Computed values

Calculations on zinc-blende CdSe in F-43m with DFT (LDA) yield a calculated band gap of 0.6 eV. As measured, CdSe (F-43m) has a band gap of 1.7 eV (sphalerite, 300 K, direct).

With HSE06@PBE, we obtain for WSSe in R3m a calculated band gap of 1.2 eV. As measured, WSSe (R3m) has an optical gap of 1.84 eV (film, 1 layer, photoluminescence band centre).

Calculations on ordered SnWS2Te1.5Se0.5 in P3m1, #156 with DFT-r2SCAN yield a calculated band gap of 0.0 eV.

With DFT-r2SCAN, we obtain for ordered SnS0.5Se0.5 in Pmn21, #31 a calculated band gap of 0.7 eV.

With r2SCANh, we obtain for BaBiO2Cl in Cmcm, #63 a calculated band gap of 4.5 eV. Experiment gives it a band gap of 3.71 eV (powder, UV-vis diffuse reflectance).

With DFT-HSE06, we obtain for niobium tetratelluride (NbTe4) in P4/mcc, #124 a calculated band gap of 0.0 eV. In the lab, it shows a band gap of 0 eV (metallic, no gap).

Calculations on the (001) face of bismuth selenide chloride (BiSeCl) in Pnma, #62 (d_slab = 11.7 Å) with HSE06@PBE yield a calculated band gap of 2.3 eV.

Calculations on the WMo2Si6 (001) surface in C222, #21 (d_slab = 19.9 Å) with DFT-HSE06 (remark: doubtful: the step to a band edge, which was taken from another method's bands, may not hold here) yield a calculated band gap of 0.0 eV.

With DFT-r2SCAN, we obtain for a (11-20)-oriented film of tantalum(III) nitride (TaN) (with a thickness of about 7 Å) a calculated band gap of 0.0 eV.

Calculations on ZrSSe in P3m1, #156 with rev-vdW-DF2 yield a calculated band gap of 0.4 eV. Experimentally, ZrSSe (alloy, P-3m1) has a band gap of 1.32 eV (optical absorption).

Calculations on hexagonal gadolinium sesquioxide in P-3m1, #164 with HSE06+D3(BJ) (remark: doubtful: the k-points may have missed a band edge, or a crossing of bands) yield a calculated band gap of 5.6 eV. In the lab, Gd2O3 (Ia-3) shows a band gap of 5.6 eV.

Calculations on Ti2As2O in Cmcm with RPBE yield a calculated band gap of 0.0 eV.

Calculations on a sheet of WS3 in P4/ncc (2 layers) with DFT-PBE yield a calculated band gap of 1.1 eV.

Calculations on the FeCo2Pt3 (010) surface in C2/m, #12 (d_slab = 3.8 Å) with DFT-PBE yield a calculated band gap of 0.0 eV.

Calculations on ordered Sn0.375Si0.5Ge0.125 in R3, #146 with optB86b-vdW yield a calculated band gap of 0.0 eV.

With DFT-HSE06, we obtain for Si2GeSn in Pmm2 a calculated band gap of 0.6 eV.

With HSE06@PBE, we obtain for wurtzite aluminium nitride in P63mc, #186 a calculated band gap of 5.5 eV. Measurements on it find a band gap of 6.2 eV (wurtzite, 300 K, direct).

With revPBE, we obtain for TiGeO4 in Pnc2, #30 a calculated band gap of 2.5 eV.

Calculations on GeCO4 in Cc, #9 with rev-vdW-DF2 yield a calculated band gap of 3.2 eV.

Calculations on germanium-I with PBE0 yield a calculated band gap of 1.0 eV.

With rSCAN, we obtain for CaZn3O4 in Amm2, #38 a calculated band gap of 1.6 eV.

Calculations on the ordered Sn0.5Ge0.5O2 (110) surface in I41md, #109 (d_slab = 9.4 Å) with HSE06@PBE yield a calculated band gap of 3.1 eV.

With PBEsol+D3(BJ), we obtain for the (110) face of magnesium telluride (MgTe) in Fm-3m, #225 (d_slab = 12.5 Å) a calculated band gap of 0.6 eV. In experiments on bulk MgTe (phase not stated), the band gap is 3.49 eV.

Calculations on a sheet of NiBr2 in R-3m (3 layers) with LDA (VWN) yield a calculated band gap of 0.3 eV. As measured, NiBr2 (R-3m) has a band gap of 3.4 eV (film, 1 layer, 6 K, constant-current STS).

Calculations on the VTiCN (11-20) surface in R3m, #160 (d_slab = 8.8 Å) with vdW-DF2 yield a calculated band gap of 0.0 eV.

With PBE0@PBE, we obtain for a free-standing 2D crystal of alpha-molybdenum(IV) telluride (thickness of 3 layers) a calculated band gap of 1.9 eV. As measured, MoTe2 (P63/mmc) has an optical gap of 1.1 eV (nanostructure, 1 layer, absorption spectrum).

With optB88-vdW, we obtain for the (010) surface of Al2O3 in Pbcn (7.2 Å film) a calculated band gap of 2.4 eV. Experimentally, bulk Al2O3 (phase not stated) has a band gap of 8.7 eV (approximate value).

Calculations on the (11-20) surface of Ge3Si in R3m (10.0 Å film, hydrogen-capped) with GLLB-SC yield a calculated band gap of 1.4 eV.

Calculations on the SnGe2STe2 (010) surface in Cm, #8 (d_slab = 8.4 Å) with HSE06@PBE yield a calculated band gap of 1.2 eV.

Calculations on the TiNiGe2 (110) surface in Pmn21, #31 (d_slab = 9.8 Å) with DFT (LDA) yield a calculated band gap of 0.0 eV.

Calculations on ordered GaP0.5As0.5 in P3m1, #156 with DFT-PBE yield a calculated band gap of 0.9 eV. Measurements on GaP0.5As0.5 (alloy, F-43m) find a band gap of 2.0 eV (300 K).

Calculations on the 3C-carborundum (110) surface in F-43m, #216 (7.8 Å film with H-terminated surfaces) with RPBE+D3 yield a calculated band gap of 2.1 eV. Measurements on bulk SiC (3C, F-43m) find a band gap of 2.4 eV (indirect, low temperature).